DFT results

Q: What does r2SCAN+D4 give for tetragonal HfPo (P4/nmm, tetragonal)?
A: The spin polarisation of the current, negative for the minority spin is 12 %, the root-mean-square Fermi velocity is 2.64 10⁵ m/s, the plasma frequency along a is 2.57 eV, the plasma frequency along b is 2.57 eV, the plasma frequency along c is 1.80 eV and the lowest plasma frequency of any direction is 1.80 eV.

Q: What does r²SCAN give for cubic lanthanum oxyfluoride (F-43m, cubic)?
A: The energy of formation is -4.11 eV per atom.
Experimentally, LaOF (R-3m) has a formation enthalpy of -1211 kJ/mol (powder, 298 K, oxide melt drop solution calorimetry).